First-principles data

LaCuGa2 [Cmmm], at 9 GPa by rev-vdW-DF2 => cell volume per atom 18.8 A^3/atom
Hf1 O8 Ta1 Zr2 [C222, No. 21] by MACE-MPA-0 (machine-learned potential) => cell volume per atom 14.1 A^3/atom
Hf1 O6 Si2 [C222, No. 21] by DFT (PBEsol) => cell volume per atom 17.2 A^3/atom
Ti2NbAlC2 [P3m1] by DFT (PBE) => cell volume per atom 13.0 A^3/atom
K1 La1 O6 Zr2 [Amm2, No. 38] by WC => cell volume per atom 14.0 A^3/atom
D019 Ti3Ga [P63/mmc, No. 194] by DFT (PBE) => cell volume per atom 16.3 A^3/atom; vs measured: volume 16.54 Å³/atom (diffraction)
C3 N1 Ti4 [R-3m, No. 166] by DFT (PBE) => cell volume per atom 10.0 A^3/atom
YSc2Al3N6 [Cm] by PET-OMat-S+D3(BJ) (machine-learned potential) => cell volume per atom 10.5 A^3/atom
W3Re [Immm], -0.8% uniaxial strain along [010] by PET-OMat-S (machine-learned potential) => cell volume per atom 15.8 A^3/atom
B6 Fe20 Sn3 [Fm-3m, No. 225] by DFT (PBE) => cell volume per atom 10.9 A^3/atom
ε-FeSi [P213, No. 198] by DFT (PBEsol) => cell volume per atom 10.7 A^3/atom
ordered Ta0.5Nb0.5N [C2, No. 5] by revTPSS => cell volume per atom 10.9 A^3/atom
Nb1 O5 Ta1 [I4mm, No. 107], external pressure of 4 GPa by PET-OMat-S (machine-learned potential) => cell volume per atom 18.9 A^3/atom
orthorhombic tridymite (SiO2) [C2221, No. 20] by WC => cell volume per atom 14.0 A^3/atom; vs measured: volume 15.08 Å³/atom (diffraction)
ordered Ge0.25Si0.75 [P-4m2, No. 115] by DFT (PBE) => cell volume per atom 21.2 A^3/atom
thiospinel CuIr2S4 by DFT (PBE) => cell volume per atom 17.5 A^3/atom; vs measured: volume 17.05 Å³/atom (295 K, diffraction)